Calculated properties

r2SCAN meta-GGA predicts that B$_4$As$_3$Sb (space group #8) has a lattice parameter along the a axis of 11.50 Å, a unit-cell parameter b of 3.469 Å, a c lattice constant of 6.019 Å and a lattice parameter β (conventional cell) of 99.98 °.

DFT (PBEsol) predicts that the point defect $\mathrm{Al_{Ge}}$ in GeSi$_5$ (space group #10) (1 out of 4) has a substitutional energy of 0.85 eV.

DFT-LDA predicts that xenotime-type ScAsO$_4$ has a mean atomic volume of 11.2 Å³/atom.

SevenNet-l3i5 (machine-learned potential) gives the (100) surface plane of PtTiSi$_2$ (space group #31) (4.0 Å thick) a γ$_{surf}$ of 1.16 J/m2.

DFT (PBEsol) gives the point defect $\mathrm{Si_{Al}}$ in AlSc$_2$N$_3$ (space group #164) (1 out of 4) a lattice parameter along the a axis of 3.053 Å, a c lattice constant of 7.501 Å, an average distance from the impurity site to the 6 nearest atoms of 2.016 Å and a relative change in mean atomic volume of -1.431 %.

DFT-LDA predicts that Al$_2$ScYN$_4$ (space group #47) has a reciprocal of the direction-averaged inverse hole effective mass of 0.366 m0.

PBE+D3(BJ) gives Sb4Se3Te3 (space group P1) a calculated bandgap energy of 0.15 eV. Experimentally, Sb2Se1.5Te1.5 (alloy) has an optical gap of 0.09 eV (optical properties).

DFT (PBE) predicts that ordered CdSe$_{0.5}$S$_{0.5}$ (space group #115) has a density of 4.992 g/cm^3, a ⟨d$_{NN}$⟩ of 2.607 Å, an average bond length from Se to its 4 closest atoms of 2.670 Å and an average bond length from S to its 4 closest atoms of 2.587 Å.

r2SCAN meta-GGA predicts that B3 AgCl has a mean atomic volume of 26.8 Å³/atom. Experiment gives AgCl (Fm-3m) a volume of 21.33 Å³/atom (diffraction).

HSE06@PBE gives BN (space group #187) a calculated minimum direct energy gap of 5.835 eV. Experiment gives BN (hexagonal layered, P63/mmc) a smallest direct gap of 6.36 eV (film, 300 K, photocurrent excitation spectroscopy).

HSE06@PBE gives the (010) surface plane of Cd$_3$MgS$_2$Se$_2$ (space group #8) (6.3 Å thick) an EA of 3.66 eV.

DFT (PBEsol) predicts that a (001) film of FeNi (approximately 9 Å in thickness, {10-10}-oriented with respect to the parent hexagonal axes) has a lattice parameter along the a axis of 2.468 Å, a unit-cell parameter b of 4.054 Å, a ⟨d$_{NN}$⟩ of 2.424 Å and a thickness between the outermost atoms of 6.917 Å.

SevenNet-0 (machine-learned potential) predicts that AlMn$_2$Sb (space group #4) has a ΔH$_f$ of -0.05 eV atom⁻¹.

SevenNet-0 (machine-learned potential) predicts that the (010) surface of YSc2N3 (space group Immm) (7.0 Å film) has a γ$_{surf}$ of 1.15 J/m2.

PBE0@PBE predicts that the (11-20) surface of CuPt-ordered Ga2PAs (space group R3m) (5.9 Å film) has a calculated minimum direct energy gap of 1.845 eV. In the lab, GaP0.5As0.5 (alloy, F-43m) shows a smallest direct gap of 2.04 eV (polycrystal, 1e+17 carriers per cm³, 300 K, electroreflectance).

MACE-MPA-0+D3(BJ) (machine-learned potential) gives a sheet of ordered Sb$_2$S$_{1.5}$Te$_{1.5}$ (space group #8) (1 layer thick) a ΔH$_f$ of -0.13 eV atom⁻¹.

DFT (PBEsol) predicts that the point defect $\mathrm{Si_{i}}^{0}$ in ZnCdSiO$_4$ (space group #24) (28-atom host supercell, chemical potentials taken from the elemental phases) has a formation energy E$_f$ of 2.81 eV.

SevenNet-l3i5 (machine-learned potential) gives TiCaBaO$_4$ (space group #107) a mean atomic volume of 14.4 Å³/atom.

HSE06@PBE predicts that CaSrF4 (space group R-3m) has a calculated max. energy gap near E$_F$ of 9.128 eV and a calculated electronic gap between occupied and empty levels of 9.128 eV.

HSE06@PBE gives a sheet of ZnSe (space group #129) (1 layer thick) a calculated bandgap energy of 3.38 eV. Measurements on bulk ZnSe (F-43m) find a band gap of 2.7 eV (bulk).

r2SCAN meta-GGA gives a sheet of ZrNCl (space group #166) (2 monolayers) an EA of 4.72 eV.

PET-OMat-S (machine-learned potential) predicts that Fe5PtNi4 (space group P4/mmm) has a bulk modulus K of 118 GPa.

r2SCAN meta-GGA gives the (111) surface plane of Mo (space group #229) (6.3 Å thick) a density of states N(E) averaged over approximately E$_F$ ± 0.2 eV of 1.016 states/eV per atom.

HSE06@PBE predicts that the (110) surface plane of SnHfS$_4$ (space group #74) (7.8 Å thick) has a calculated bandgap energy of 1.71 eV.

DFT (PBE) gives the (100) surface plane of NiLa$_2$S$_4$ (space group #139) (7.0 Å thick) a ⟨d$_{NN}$⟩ of 2.530 Å, a distance between the top and bottom atomic planes of the slab of 5.131 Å and a minimum atomic pair distance r$_{min}$ of 2.101 Å.

WC predicts that N substituting for O in MgZnO2 (space group R-3m) (1 in 14) has a total magnetic moment per cell of 1 μB and a highest spin magnetic moment among all atomic sites of 0.479 μB.

r2SCAN+D3(BJ) predicts that a sheet of H$_4$SnN$_2$F$_2$ (space group #12) (1 layer thick) (remark: doubtful) has a reciprocal of the direction-averaged inverse hole effective mass of 0.849 m0.

DFT (PBEsol) gives the (110) surface plane of AlCu$_2$Co$_2$ (space group #44) (6.2 Å thick) a workfunction of 4.84 eV.

DFT (PBE) gives the (10-10) surface plane of wurtzite InP (space group #186) (7.2 Å thick) a VBM depth below vacuum of 5.35 eV. When InP (F-43m) is measured, the ionisation energy is 5.75 eV.

DFT (PBE) gives the (001) surface plane of PdCoSi$_2$ (space group #4) (9.3 Å thick) a density of states N(E) averaged over approximately E$_F$ ± 0.2 eV of 0.591 states/eV per atom.

DFT (PBEsol) predicts that the (0001) surface of Mn3Ir (space group P63/mmc) (6.0 Å film) (remark: doubtful) has a γ$_{surf}$ of 3.23 J/m2.

SevenNet-0 (machine-learned potential) predicts that Sr6SnGeO2 (space group P4/mmm) has a mean atomic volume of 27.1 Å³/atom.